{"formula": "BaScAgSe3", "sg": "Cmcm", "xc": "r2SCAN", "volume [Å³ per atom]": 26}
{"formula": "WRu3N4", "sg": "P3m1", "xc": "MS0", "volume [Å³ per atom]": 11}
{"formula": "cubic FeTe (iron(II) telluride)", "sg": "#225", "xc": "MS2", "remark": "not the ground state", "volume [Å³ per atom]": 20, "measured": "FeTe (P63/mmc): volume = 17.67 Å³/atom (diffraction)"}
{"formula": "tetragonal Sr2PBr", "sg": "#141", "xc": "PET-OMAD-S (machine-learned potential)", "volume [Å³ per atom]": 30}
{"formula": "orthorhombic Si2CN4", "sg": "#41", "case": "ε_[100] = +2.4%, uniaxial", "xc": "r2SCAN+rVV10", "volume [Å³ per atom]": 13}
{"formula": "monoclinic K2PbZrTe4", "sg": "#10", "xc": "TPSSh", "volume [Å³ per atom]": 36}
{"formula": "hexagonal Nb4InAlC2", "sg": "#187", "xc": "PBEsol", "volume [Å³ per atom]": 15}
{"formula": "cubic ordered PdAl0.75In1.25", "sg": "#215", "xc": "TM", "volume [Å³ per atom]": 20}
{"formula": "CuSnAs2", "sg": "I-42d", "xc": "SevenNet-0 (machine-learned potential)", "volume [Å³ per atom]": 25}
{"formula": "orthorhombic Ba4In2AlGaO10", "sg": "#44", "xc": "SevenNet-0 (machine-learned potential)", "volume [Å³ per atom]": 16}
{"formula": "tetragonal Rh3CuIn4", "sg": "#123", "xc": "r2SCAN", "volume [Å³ per atom]": 16}
{"formula": "tetragonal Nb4Mo", "sg": "#87", "case": "(001)-plane biaxial strain: +1%", "xc": "PBEsol", "volume [Å³ per atom]": 17}
{"formula": "tetragonal Hf2NbInC", "sg": "#123", "xc": "HSE06", "volume [Å³ per atom]": 18}
{"formula": "tetragonal Ti2CuB2", "sg": "#127", "xc": "r2SCAN", "volume [Å³ per atom]": 11}
{"formula": "As3AlN3P", "sg": "P3m1", "xc": "MACE-MPA-0 (machine-learned potential)", "volume [Å³ per atom]": 18}
{"formula": "monoclinic InAl3N3As", "sg": "#6", "xc": "PET-OMAD-S (machine-learned potential)", "volume [Å³ per atom]": 14}
{"formula": "rhombohedral K2TaNbO6", "sg": "#160", "xc": "r2SCAN", "volume [Å³ per atom]": 13}
{"formula": "L12-ordered Au3Cu", "xc": "r2SCAN+SOC", "volume [Å³ per atom]": 16, "measured": "volume = 15.76 Å³/atom (diffraction)"}
{"formula": "rhombohedral SrSnSe2", "sg": "#166", "xc": "r2SCAN", "volume [Å³ per atom]": 30}
{"formula": "HfTiS4", "sg": "P-3m1", "xc": "PET-OMAD-S+D3(BJ) (machine-learned potential)", "volume [Å³ per atom]": 19}
{"formula": "orthorhombic SiC (silicon carbide)", "sg": "#44", "xc": "GFN1-xTB (tight binding)", "volume [Å³ per atom]": 12, "measured": "SiC (R3m): volume = 10.35 Å³/atom (diffraction)"}
{"formula": "trigonal Hf4TiS6Se4", "sg": "#156", "case": "ε_[1-100] = +0.5%, uniaxial", "xc": "HSE06+D3(BJ)", "volume [Å³ per atom]": 22}
{"formula": "trigonal Al3N2P", "sg": "#156", "xc": "HSE06", "volume [Å³ per atom]": 13}
{"formula": "scheelite-type calcium molybdate", "sg": "#88", "case": "(001)-plane biaxial strain: -2%", "xc": "optB86b-vdW+U", "volume [Å³ per atom]": 13, "measured": "unstrained CaMoO4 (I41/a): volume = 12.99 Å³/atom (298 K, diffraction)"}